Simulation summary

- monoclinic NaCeP$_{2}$Se$_{6}$ in #14: SCAN (remark: in its own antiferromagnetic order) magnetic moment 0.00 μB/atom
- orthorhombic BaEu$_{2}$ZnO$_{5}$ in #62: GGA-PBEsol magnetic moment 1.33 μB/atom
- calcite-type manganese carbonate: vdW-DF3-opt2 (remark: in its own antiferromagnetic order) magnetic moment 0.00 μB/atom
- D8m pentamolybdenum trisilicide: HSEsol magnetic moment 0.00 μB/atom
- Cu3Au-type HfRh$_{3}$: r2SCANh magnetic moment 0.00 μB/atom
- cubic perovskite potassium nickel trifluoride: BEEF-vdW (remark: in its own antiferromagnetic order) magnetic moment 0.00 μB/atom
- cubic Co$_{3}$Al$_{2}$Si$_{3}$O$_{12}$ in #230: r2SCAN+D4 (remark: in its own antiferromagnetic order) magnetic moment 0.00 μB/atom
- cubic gadolinium oxide: LAK magnetic moment 0.00 μB/atom
- spinel CdCr2S4 in Fd-3m: HSE magnetic moment 0.86 μB/atom [expt.: saturation moment per atom 0.843 μB (spinel)]
- AlB2-type manganese diboride in #191: rev-vdW-DF2 (remark: in its own antiferromagnetic order) magnetic moment 0.00 μB/atom [expt.: saturation moment per atom 0.19 μB (per Mn atom, corrected for Mn3B4 impurity)]
- tetragonal HfAu$_{2}$ in #139: r2SCAN+D3 magnetic moment 0.06 μB/atom
- Heusler Rh2MnGe in Fm-3m: optB86b-vdW (remark: in its own antiferromagnetic order) magnetic moment 0.00 μB/atom [expt.: net moment 1.16 μB/atom]